| formula | space group | case | method | remark | result | expt. |
|---|---|---|---|---|---|---|
| alpha-manganese(II) sulfide | No. 225 | - | B3LYP | - | calculated E_g (direct) 3.68 eV | - |
| szomolnokite (FeSO₄·H₂O) | - | - | vdW-DF3-opt2 | - | cell parameter a 6.962 Å; b lattice parameter 7.648 Å; c-axis lattice parameter 7.568 Å; unit-cell angle β 116.27 degrees | a = 7.04, b = 7.576, c = 7.745 Å (single crystal, 113 K, single-crystal XRD, on the paper's own axes) |
| Cr₂Ca₃Si₃O₁₂ | No. 230 | - | HSEsol | - | cell parameter a 11.904 Å | a = 11.999 Å (garnet, 299 K, X-ray diffraction) |
| Sn₂Na₃ClF₆ | No. 167 | - | LAK | - | calculated bandgap energy 3.76 eV | band gap 3.88 eV (UV-vis-NIR diffuse reflectance) |
| TlCl | Pm-3m | on the r2SCAN+rVV10 structure | r2SCAN+rVV10 with independent particles and r2SCAN+rVV10's gap, at 589 nm | - | index of refraction (n) 2.51; n_max − n_min 0.000 | refractive index 2.247 (at 589 nm) |
| rubidium iron molybdate | No. 164 | - | vdW-DF-cx | - | enthalpy of formation -1.91 eV atom⁻¹ | - |
| Y₃Sc₂Al₃O₁₂ garnet | - | - | BLYP | - | enthalpy of formation -3.59 eV atom⁻¹ | - |
| YAG (yttrium aluminum garnet) | - | - | HSEsol | of the electrons alone, at long wavelengths | index of refraction (n) 1.82; n_max − n_min 0.000 | refractive index 1.833 (mean index) |
| zinc-blende gallium(III) arsenide | No. 216 | - | PBE+D3 | - | compressional wave velocity v_p 4.87 km s⁻¹; transverse acoustic velocity 2.84 km s⁻¹; Θ_D 328 K | longitudinal speed of sound 5.24 km/s, transverse speed of sound 3.35 km/s (single crystal, 300 K, piezoelectrically active shear mode), Debye temperature 344 K (0 K) |
| hcp rhenium | No. 194 | - | DFT (PBEsol) | - | B_0 394 GPa | bulk modulus 372 GPa (298 K, isothermal) |
| CdI2-type magnesium iodide | - | - | DFT (PBE) | - | enthalpy of formation -1.06 eV atom⁻¹ | formation enthalpy -366.94 kJ/mol (298 K) |
| lorandite (TlAsS₂) | - | - | SCAN | - | calculated E_g (direct) 1.95 eV | band gap 1.8 eV (lorandite) |